Ba2TiSnS6 (space group Fm-3m, cubic)
functional: DFT-PBEsol
atomic volume: 23.2 Å3/atom

LaHfP2 (space group R-3m, rhombohedral)
functional: PET-MAD-S 1.6 (machine-learned potential)
remark: without LO-TO splitting
maximum zone-center phonon frequency (no LO-TO splitting): 330 cm^-1

Pd3Zn (space group Pm-3m), +0.75% biaxial strain in the (001) plane
functional: DFT-HSE06
lowest zone-center optical phonon frequency (negative if imaginary): 127.3 cm^-1

In2NAs (space group Pmc2_1, orthorhombic)
functional: DFT-HSE06
calculated Eg: 0.00 eV

ordered Zn2PdGa0.5Al0.5 (space group P-6m2, hexagonal)
functional: DFT-r2SCAN
calculated Eg: 0.00 eV

AuSnSb (space group P2_13, cubic)
functional: DFT-HSE06
isotropic aggregate VP: 3.368 km/s
transverse elastic wave velocity in the polycrystal: 1.565 km/s
Debye temperature ΘD from the average sound velocity: 180.3 K

ordered Cd0.4Zn0.6Se0.6Te0.4 (space group R3m, rhombohedral)
functional: DFT-r2SCAN
ΔEf: -0.66 eV per atom

SrBiAsO6 (space group P312), -1.2% biaxial strain in the (0001) plane
functional: DSH
calculated Eg^dir: 5.234 eV

Au2Si (space group Cmc2_1, orthorhombic)
functional: r²SCAN+rVV10
remark: doubtful: it includes the strain energy of another functional's geometry
ΔEf: 0.06 eV per atom

ordered Mg0.5Zn0.5Sc2O4 (space group R3m, rhombohedral)
functional: DFT-HSE06
calculated Eg: 5.74 eV

NiAs-type CrTe (space group P63/mmc)
functional: r²SCAN+rVV10
atomic volume: 23.4 Å3/atom
experiment: volume = 21.31 Å³/atom (diffraction)

SmYO2Br2 (space group Imma, orthorhombic), (001) biaxial strain, ε = +0.5%
functional: rVV10
net spin moment: 0.83 μ_B/atom

FeCo4 (space group I4/m, tetragonal)
functional: DFT-r2SCAN
calculated Eg: 0.00 eV

Y2ScCu3O6 (space group C2/m, monoclinic)
functional: DFT-r2SCAN
remark: without LO-TO splitting
maximum zone-center phonon frequency (no LO-TO splitting): 687 cm^-1

Ge3S4Te2 (space group P-3m1, trigonal), fixed Hf3S4Te2 cell
functional: r²SCAN+rVV10
lowest zone-center optical phonon frequency (negative if imaginary): 15.56 cm^-1

Sr2CrNbO6 (space group C2/m), +3% uniaxial strain along [010]
functional: DFT-HSE06
remark: not the ground state
a-axis length: 9.568 Å
b lattice parameter: 5.725 Å
c-axis lattice parameter: 5.527 Å
ρ: 5.591 g cm⁻³
avg. NN distance rNN: 2.098 Å
minimum first-shell distance around Sr: 2.599 Å

Rh2Sn3Pb (space group Fmm2, orthorhombic), at 3 gigapascals
functional: DFT-PBEsol
electronic DOS in a window of about ±0.2 eV centered on the Fermi energy: 0.396 states/eV per atom

RbTlIn2Cl4 (space group P2/m, monoclinic), (010) biaxial strain, ε = +1.2%
functional: DFT-PBEsol
calculated Eg: 1.91 eV

Ta2AgPd3 (space group Pm, monoclinic)
functional: DFT-r2SCAN
electronic DOS in a window of about ±0.4 eV centered on the Fermi energy: 0.626 states/eV per atom
shear modulus (VRH average): 69.31 GPa
Young's modulus E in the Hill approximation: 186.9 GPa
highest Gamma-point phonon wavenumber of the calculated cell: 199.7 cm^-1
Poisson's ratio (Voigt–Reuss–Hill average): 0.348
isotropic aggregate VP: 4.662 km/s

AuAlSe2 (space group P4_2/m, tetragonal)
functional: DFT-PBEsol
Debye temperature ΘD from the average sound velocity: 120.9 K

ordered Sn0.375Si0.125Ge0.5 (space group Amm2, orthorhombic), +1% (100) biaxial strain, out-of-plane dimension fixed
functional: DFT-r2SCAN
remark: without LO-TO splitting
maximum zone-center phonon frequency (no LO-TO splitting): 335 cm^-1

ordered CdAs0.25P1.75 (space group P2, monoclinic)
functional: DFT-r2SCAN
average distance d_avg from As to the 4 nearest atoms: 2.522 Å
average distance d_avg from P to the 4 nearest atoms: 2.427 Å

BN (space group Fmm2), +1% biaxial strain in the (010) plane
functional: rev-vdW-DF2
elastic strain energy: 5.692 meV per atom
mean in-plane stress (negative in compression): 10.26 GPa

TaVSi2P2 (space group P4mm)
functional: HISS
electronic DOS in a window of about ±0.4 eV centered on the Fermi energy: 0.148 states/eV per atom

magnesium cyanamide (space group R-3m, rhombohedral), (11-20) biaxial strain, ε = +2%
functional: PET-MAD-S 1.6 (machine-learned potential)
elastic strain energy: 7.425 meV per atom
mean in-plane stress (negative in compression): 5.325 GPa

K2PbI4 (space group C2/m)
functional: DFT (LDA)
remark: doubtful: it includes the strain energy of another functional's geometry
ΔEf: -1.37 eV per atom

Cd3Zn3S2Se4 (space group P3m1), -1.6% uniaxial strain along [1-100]
functional: DFT-PBEsol
lowest zone-center optical phonon frequency (negative if imaginary): 24.21 cm^-1

In2Ga2SbAs3 (space group P4mm)
functional: HISS
atomic volume: 22.3 Å3/atom

Ta5W (space group P4/mmm, tetragonal)
functional: DFT-PBEsol
electronic DOS in a window of about ±0.2 eV centered on the Fermi energy: 1.126 states/eV per atom

HfPb2GeO8 (space group Cmm2), on the lattice of HfSn2GeO8
functional: DFT-PBEsol
lowest zone-center optical phonon frequency (negative if imaginary): -72.47 cm^-1

CaSnO2S (space group P4mm)
functional: SevenNet-l3i5 (machine-learned potential)
remark: without LO-TO splitting
maximum zone-center phonon frequency (no LO-TO splitting): 518 cm^-1

PtMn (space group Pm-3m)
functional: PET-OMat-S (machine-learned potential)
remark: not the ground state
atomic volume: 15.2 Å3/atom
experiment: PtMn (P4/mmm): volume = 14.66 Å³/atom (diffraction)